Formula; Symmetry; Case; expt.; Functional; Result
Li2ZnGe3; P3m1; -; -; r²SCAN+rVV10; V/N 16.8 Å³ per atom
Fe3TiO8; Immm, no. 71; -; -; r²SCAN; bulk modulus B 163 GPa
NaCuHfSe3; Pnma, no. 62; -; NaCuHfSe3 (P21/m): band gap = 1.3 eV (powder, diffuse reflectance); HSE; calculated energy gap 1.10 eV
PrInO3; Pnma, no. 62; (1 0 0) slab; -; r²SCAN; surface energy γ 1.26 J/m^2